Computed values

According to r²SCAN+rVV10, Cs3NaU3S8 (R-3m) has an EFG tensor eigenvalue V_zz for Cs of -13.5 ×10²¹ V/m², a Cs quadrupolar asymmetry parameter η_Q of 0.72, a Cs NQCC (absolute value) of 1.12 MHz, a highest pure quadrupole resonance frequency of cesium of 0.226 MHz, an EFG tensor eigenvalue V_zz for Na of 0.43 ×10²¹ V/m² and a Na quadrupolar asymmetry parameter η_Q of 0.00.
Measurements on Cr (Im-3m) find an ordered moment of 0.59 μB (bcc, spin-density-wave antiferromagnet, for Cr). According to r²SCAN, bcc Cr has a maximum sphere-projected spin moment of 2.51 μB.
At the r²SCAN+rVV10 level, rock-salt YbTe shows an occupied Te 5p band center relative to the Fermi level of -3.74 eV.
According to r²SCAN, ThV2Si2C (P4/mmm) has a lightness in the CIE L*a*b* color space of 72, a CIELAB a* (+ red, − green) of 1, a yellowness (b*) of -2 and a chroma (C*_ab) of 2.